Calculated properties

Calculations on MnAl4As4Se (space group R3m) with hybrid DFT (HSE06) yield a largest atomic magnetic moment of 4.38 Bohr magnetons, a μ_0M_s of 0.00 T and an energy of the lowest non-ferromagnetic order relative to the ferromagnetic state of -50 meV per magnetic atom.
Calculations on monoclinic GaZnGeN3 (space group No. 4) with hybrid DFT (HSE06) yield a calculated VBM–CBM gap of 3.18 eV. When GaZnGeN3 (alloy, P63mc) is measured, the band gap is 3.03 eV (diffuse reflectance).
With DFT (r2SCAN), we obtain for a (201)-oriented surface of tetragonal SnZnRu4V2 (space group No. 123) a surface energy of 2.61 J/m^2.
With derived from displacements and Berry phases for the dielectric response (r2SCAN+U), we obtain for perovskite VScO3 an average frequency of the IR-active modes of 237 cm-1.
Calculations on tetragonal Ag2Li3NaSb2 (space group No. 115) with DFT (r2SCAN) yield a bulk elastic modulus of 47 GPa.
Calculations on trigonal Mo2TiC3 (space group No. 164) with DFT (r2SCAN) yield a formation energy of -0.29 eV per atom.
Calculations on Li2CuTaSe4 (space group P-42m) with hybrid DFT (HSE06) yield a calculated minimum direct band gap of 3.23 eV, a calculated SOC-corrected band gap of 2.84 eV, a density ρ of 4.21 g/cm^3 and a formation energy with respect to competing phases of 0 meV atom⁻¹.
Calculations on hexagonal CoSc6Te2 (space group No. 189) with DFT (LDA) yield a net spin moment of 0.00 μB/atom.
With r2SCAN+D4, we obtain for Y2NF2 (space group P-3m1) a bulk elastic modulus of 117 GPa.
With DFT (r2SCAN), we obtain for monoclinic GaInAg2Te2Se2 (space group No. 5) a modulus of elasticity in shear of 15 GPa and a Young's modulus E of 41 GPa.
Calculations on orthorhombic Sn5Zr3O16 (space group No. 65) with DFT (r2SCAN) yield a net spin moment of 0.00 μB/atom.
Calculations on tetragonal VMg2O3 (space group No. 139) (temperature: 300, mass of: V, mass: 24.3) with Boltzmann equation in r2SCAN, with V's mass set to 24.3 (remark: without scattering by spins) yield an average lattice thermal conductivity at 300 K (BTE, r2SCAN) with the atomic mass of one element changed of 34.25 W m-1 K-1, a largest eigenvalue of κ_lat (r2SCAN, phonon BTE, T = 300 K, one element's mass altered) of 38.96 W m-1 K-1, a r2SCAN BTE phonon thermal conductivity κph in the direction of poorest heat conduction at 300 K, with one element assigned a different mass of 24.82 W m-1 K-1, a κ_lat anisotropy ratio (max/min) at 300 K from the r2SCAN phonon BTE with mass substitution on a single element of 1.57, an isotopically pure average lattice thermal conductivity at 300 K (r2SCAN, BTE, one element's mass changed) of 36.31 W m-1 K-1 and a BTE-calculated LTC along the a axis at 300 K using r2SCAN with one element assigned a different mass of 38.96 W m-1 K-1.
Calculations on perovskite SnBaO3 with DFT (r2SCAN) yield a calculated minimum direct band gap of 2.05 eV. Experimentally, it has a smallest direct gap of 3.57 eV (cubic perovskite, single crystal, 300 K, STEM-EELS).
With DFT (r2SCAN), we obtain for tetragonal VS2 (space group No. 119) a largest atomic magnetic moment of 1.04 Bohr magnetons, a μ_0M_s of 0.21 T and an energy of the lowest non-ferromagnetic order relative to the ferromagnetic state of 25 meV per magnetic atom.
With isotropic Eliashberg theory in r2SCAN, we obtain for GaTi3C2 MAX phase a superconducting critical temperature Tc from the isotropic Eliashberg equations of 0.0 K.
With hybrid DFT (HSE06), we obtain for monoclinic Zn3CdSb8 (space group No. 4) a calculated minimum direct band gap of 1.25 eV.
Calculations on trigonal AlAgP2Se6 (space group No. 163) with hybrid DFT (HSE06) yield a calculated minimum direct band gap of 2.35 eV, a density ρ of 4.21 g/cm^3 and a formation energy with respect to competing phases of -27 meV atom⁻¹.
With first-order quasi-harmonic phonons in HSE06 (with r2SCAN's k-mesh correction), we obtain for tetragonal Be2GeO4 (space group No. 82) a HSE06 equilibrium volume at 300 K with phonon contributions of 9.20 Å³ per atom and a degree of cancellation of the positive part of the thermal expansion by negative-γ phonon modes at 300 K with the HSE06 hybrid functional of 3 %.
With DFT (r2SCAN), we obtain for orthorhombic GaMgON (space group No. 29) a lattice contribution to the thermal conductivity along a at 300 K (Boltzmann transport, r2SCAN functional) of 55.36 W m-1 K-1, a κ_lat,b (300 K, BTE, r2SCAN) of 41.44 W m-1 K-1, a lattice contribution to the c-axis thermal conductivity at 300 K from Boltzmann transport theory at the r2SCAN level of 65.38 W m-1 K-1, a r2SCAN BTE mean free path Λ50 at 50% thermal conductivity accumulation at 300 K of 177.8 nm, a κL (avg., isotopically pure, 300 K, r2SCAN-BTE) of 57.28 W m-1 K-1 and a 4ph scattering rate Γ_4ph normalised by the total rate for heat-carrying modes at 300 K (BTE with r2SCAN force constants) of 2.8 %.
Calculations on the (120) surface of CoO2 (space group Pnnm) with DFT (r2SCAN) yield a surface energy of 1.60 J/m^2.
Calculations on tetragonal GaHg2AgTe4 (space group No. 82) with HSE06+D3 yield a calculated VBM–CBM gap of 0.62 eV.
With r2SCAN+U, we obtain for orthorhombic K4Cu3O5B (space group No. 59) a formation energy of -1.53 eV per atom.
Calculations on hexagonal Pd6ZrY (space group No. 194) with DFT (r2SCAN) yield a density ρ of 10.25 g/cm^3, a formation energy with respect to competing phases of 26 meV atom⁻¹, an E_coh per atom of 5.16 eV per atom and a D(EF) of 0.17 per eV per atom.
Calculations on the (110) surface of TaFeAs (space group F-43m) (no spin) with DFT (r2SCAN) yield a vacuum work function of 4.10 eV.
Calculations on a (113)-oriented surface of tetragonal HgAsP (space group No. 92) with DFT (r2SCAN) (remark: perhaps lowered by a distortion) yield a surface energy of 0.44 J/m^2.
With DFT (r2SCAN), we obtain for Mo2AlGe3 (space group P4mm) a bulk elastic modulus of 175 GPa.
Calculations on cubic CdTi3N (space group No. 221) with DFT (PBEsol) yield a modulus of elasticity in shear of 91 GPa and a Young's modulus E of 231 GPa.
With HSE06, on the structure from r2SCAN+U, we obtain for tetragonal VTiPb2O6 (space group No. 99) a high-frequency dielectric constant (HSE06) of 5.37.
Calculations on tetragonal ZnSi3P2 (space group No. 119) (temperature: 300) with hybrid DFT (HSE06) yield a HSE06 BTE lattice thermal conductivity κL in the best-conducting direction at 300 K of 45.55 W m-1 K-1, a κL,avg (300 K, isotopically pure, BTE, HSE06) of 41.69 W m-1 K-1, a τ_4ph⁻¹/τ_tot⁻¹ for heat-carrying phonons at T = 300 K (HSE06, Boltzmann equation) of 6.4 %, a HSE06 BTE mean free path Λ50 at 50% thermal conductivity accumulation at 300 K of 420.6 nm, a κph(300 K) along a from HSE06 Boltzmann transport calculations of 45.55 W m-1 K-1 and a κ_lat along the b axis at 300 K from the phonon Boltzmann equation in HSE06 of 45.55 W m-1 K-1.
Calculations on rhombohedral W6MgO12 (space group No. 148) with hybrid DFT (HSE06) yield a calculated minimum direct band gap of 2.17 eV.
With DFT (r2SCAN), we obtain for wurtzite BeTe (space group P63mc) (temperature: 300) a lattice contribution to the c-axis thermal conductivity at 300 K from Boltzmann transport theory at the r2SCAN level of 58.18 W m-1 K-1.
Calculations on cubic IrB (space group No. 216) with DFT (r2SCAN) yield a calculated Kane energy EP of the lowest direct interband transition of 5.35 eV.